DFT results

Experimentally, Zn3MgO4 (alloy, P63mc) has a band gap of 3.83 eV (film, optical absorption). HSE predicts that tetragonal Zn3MgO4 (space group P-4m2) has a computed min. direct gap of 2.793 eV. Measurements on unstrained BeO (P42/mnm) find a volume of 6.97 Å³/atom (diffraction). MS0 predicts that β-BeO (uniaxial strain ε = +1% along [110]) has an atomic volume of 7.1 A^3/atom. GGA-PBEsol gives Sr3Al2O6 (space group I4/mmm) a bulk modulus K of 131 GPa. SCAN predicts that LiNbO3 (space group P4mm) has a median of the optical transition energies of 6.471 eV. PET-OMat-S (machine-learned potential) gives orthorhombic WYO4 (space group Cmmm) an atomic volume of 13.5 A^3/atom. PET-OMat-S (machine-learned potential) gives tetragonal Hf2GeSb3 (space group P-4m2) (remark: without LO-TO splitting) a highest-frequency Γ mode without LO–TO splitting of 185 cm^-1. GGA-PBEsol predicts that orthorhombic Ga4PAs2Bi (space group Amm2) has an atomic volume of 24.1 A^3/atom. r²SCAN predicts that tetragonal CuScOTe (space group P4/nmm) has an elastic constant C33 of 139.9 GPa, an elastic constant C44 of 19.44 GPa, a ν_H of 0.325, a longitudinal wave velocity of the polycrystalline aggregate of 4.689 km s⁻¹, a shear sound speed (polycrystalline) of 2.386 km s⁻¹ and a θ_D from the mean sound velocity of 310.3 K. PET-OMat-S (machine-learned potential) gives tetragonal MoTi2Mg (space group P4/mmm) a formation energy per atom of -0.03 eV atom⁻¹. GGA-PBEsol gives monoclinic BiYNa2Te4 (space group P2/m) (-1% biaxial strain parallel to (100)) a lowest zone-centre optic mode frequency (negative when imaginary) of 34.23 cm^-1, a mean electronic dielectric constant ε_∞ of 10.19 and a directionally averaged long-wavelength refractive index of 3.193. LDA predicts that trigonal Ga3In3N4As2 (space group P3m1) (remark: doubtful: it includes the strain energy of another functional's geometry) has a formation energy per atom of -0.15 eV atom⁻¹. PET-OMat-S+D3(BJ) (machine-learned potential) gives ScAl4N5 (space group I-4m2) a lowest zone-centre optic mode frequency (negative when imaginary) of 145.2 cm^-1, an average κ_L at 300 K of 104.2 W/m-K, a κ_lat ⊥ c at 300 K of 133.9 W/m-K and an average lattice thermal conductivity of the isotopically pure crystal at 300 K of 104.3 W/m-K. r2SCAN+D3(BJ) gives Ba6PtAg (space group Amm2) an atomic volume of 46.1 A^3/atom. r²SCAN gives trigonal Be2LiNaSb2 (space group P-3m1) (uniaxial strain ε = +2.4% along [11-20]) (remark: without LO-TO splitting) a highest-frequency Γ mode without LO–TO splitting of 494 cm^-1. r²SCAN predicts that Be3Mg3S5Te (space group P3m1) (remark: without LO-TO splitting) has a highest-frequency Γ mode without LO–TO splitting of 624 cm^-1. HSE gives rhombohedral Pd3Ca2Sb (space group R-3m) a computed energy gap of 0.00 eV. r2SCAN+rVV10 predicts that rhombohedral Mo3MnS8 (space group R-3m) has a net spin moment of 0.15 μB per atom. r²SCAN predicts that NaRhS2 (space group P-3m1) has a unit-cell parameter a of 3.600 Å, a lattice parameter c of 6.336 Å, a density of 4.436 g/cc and an avg. NN distance r_NN of 2.516 Å. mBEEF gives BaSrCaFeS6 (space group F-43m) a DOS within ~0.2 eV of E_F of 0.526 states/eV per atom, a near-E_F spin polarization of -46.51 % and a highest spin magnetic moment among all atomic sites of 2.479 Bohr magnetons. PET-OMat-S (machine-learned potential) predicts that monoclinic In2Al2AsSb3 (space group C2) has a bulk modulus K of 45 GPa. r²SCAN gives monoclinic Bi6Y3Lu2La (space group C2/m) an atomic volume of 31.9 A^3/atom. PET-OMat-S (machine-learned potential) predicts that rhombohedral InBiS2 (space group R3m) has an elastic constant C44 of 6.42 GPa, a ν_H of 0.308, a longitudinal wave velocity of the polycrystalline aggregate of 2.556 km s⁻¹, a shear sound speed (polycrystalline) of 1.347 km s⁻¹ and a θ_D from the mean sound velocity of 148.2 K. r²SCAN gives tetragonal SnSrK2S4 (space group I-42m) a lowest zone-centre optic mode frequency (negative when imaginary) of 66.17 cm^-1, a mean electronic dielectric constant ε_∞ of 4.199, a directionally averaged long-wavelength refractive index of 2.049 and a birefringence (n_e − n_o) of 0.074. r2SCAN+D3(BJ)-ATM predicts that monoclinic HfMgF6 (space group C2/m) has a formation energy per atom of -4.00 eV atom⁻¹.